Simulation summary

mBEEF predicts that an isolated sheet of SnB2O3F2 (space group P31m) (1 ML) (remark: doubtful) has a VBM depth below vacuum of 11.11 eV.
HSE06 gives the Pb2CdSe2Te (11-20) surface (space group P-3m1) (8.6 Å slab) a VBM depth below vacuum of 5.31 eV.
r2SCAN gives a slab model of the (110) surface of HfO2 (hafnium(IV) oxide) (approximately 11 Å thick) a VBM depth below vacuum of 5.86 eV.
r2SCAN+rVV10 gives an isolated sheet of VNICl3 (space group P-1) (2-layer slab) a VBM depth below vacuum of 6.78 eV.
r2SCAN+D3(BJ) gives the SrO3 (100) surface (space group Aea2) (17.6 Å slab) a VBM depth below vacuum of 4.31 eV.
HSE06 predicts that the (11-20) surface of CdZn2S2Se (space group R3m) (3.9 Å film) has a VBM depth below vacuum of 6.77 eV.
SCAN predicts that the AlB2PAs2 (100) surface (space group Imm2) (8.8 Å slab) has a VBM depth below vacuum of 5.61 eV.
r2SCAN gives a slab model of the (11-20) surface of ScCuO2 (≈10 Å thick, Sc → Al substitution at the outermost Sc sites) a VBM depth below vacuum of 5.25 eV.
r2SCAN+D3(BJ) gives an isolated sheet of BiNO4 (space group Aem2) (1 ML) a VBM depth below vacuum of 8.58 eV.
PBEsol predicts that the (010) surface of CuCdAlS3 (space group Cm) (7.6 Å film) has a VBM depth below vacuum of 5.48 eV.
PBEsol predicts that P at the As position (site 2 of 2) in a sheet of As2S2Se (sublattice concentration 1/8) (remark: doubtful) has a VBM depth below vacuum of 5.53 eV.
SCAN+rVV10 gives the Mg2Cd3S3Te2 (11-20) surface (space group R3m) (4.3 Å slab) a VBM depth below vacuum of 6.16 eV.
HSE06 gives the SnGe (001) surface (space group P21) (15.1-Å-thick slab passivated with hydrogen) a VBM depth below vacuum of 5.10 eV.
HISS gives the SrPdF6 (11-20) surface (space group R-3m) (3.6 Å slab) a VBM depth below vacuum of 10.97 eV.
HSE06+D3(BJ) gives an isolated sheet of AsP (space group C2/m) (1 ML) a VBM depth below vacuum of 6.23 eV.
HSE06 predicts that the LiVSi2O6 (001) surface (space group C2/c) (7.4 Å slab) has a VBM depth below vacuum of 6.39 eV.
r2SCAN predicts that the Cs3H2F (100) surface (space group I4/mmm) (4.3 Å slab) has a VBM depth below vacuum of 3.17 eV.
sX-LDA predicts that the BeHgZnTe3 (010) surface (space group Imm2) (8.5 Å slab) has a VBM depth below vacuum of 5.50 eV.
HSE12 gives the MgZnO2 (100) surface (space group Pmma) (14.8 Å slab) a VBM depth below vacuum of 6.36 eV.
r2SCAN gives the (100) surface of PbBrI (space group Pnma) (8.7 Å film) a VBM depth below vacuum of 6.09 eV.
rVV10 predicts that an isolated sheet of SnPt2O6 (space group C2/m) (2-layer slab) has a VBM depth below vacuum of 7.26 eV.
PBEsol gives the Cs2CaClI3 (010) surface (space group Immm) (12.1 Å slab) a VBM depth below vacuum of 5.62 eV.
HISS+SOC predicts that the RbHg2InTe4 (010) surface (space group I222) (8.8 Å slab) has a VBM depth below vacuum of 6.12 eV.
HSE06 gives an isolated sheet of Nb2Mo3S7Se3 (remark: doubtful) a VBM depth below vacuum of 6.29 eV.
rVV10 gives an isolated sheet of ZrSe2 (zirconium(IV) selenide) (space group R-3m) (2-layer slab) a VBM depth below vacuum of 5.72 eV. In the lab, ZrSe2 (P-3m1) shows an ionisation energy of 6.12 eV (single crystal, (001) face, photoemission).
r2SCAN+D4 predicts that the SrHOI (11-20) surface (space group P63mc) (8.4 Å slab) has a VBM depth below vacuum of 6.01 eV.
LAK predicts that the (010) facet of SrS3 (strontium trisulfide) (space group Aea2) (16.1 Å slab) has a VBM depth below vacuum of 5.26 eV.
rVV10 gives a sheet of Ga6Te5Se (space group Cm) (1 layer) (remark: doubtful) a VBM depth below vacuum of 5.20 eV.
HSE06 predicts that the (101) surface of FrCdP (space group P4/nmm) (8.0 Å film) has a VBM depth below vacuum of 3.72 eV.
HISS gives a slab model of the (101) surface of Ca3W2N6 (~8 Å thick, indexed on the ordered crystal's axes, outermost N replaced by P) a VBM depth below vacuum of 5.75 eV.
HSE06 gives the (10-11) facet of WN2 (tungsten dinitride) (space group P6422) (15.8 Å slab) a VBM depth below vacuum of 5.67 eV.
r2SCAN+D3(BJ) predicts that an isolated sheet of ZrTeS4 (space group C2/m) (2-layer slab) has a VBM depth below vacuum of 6.08 eV.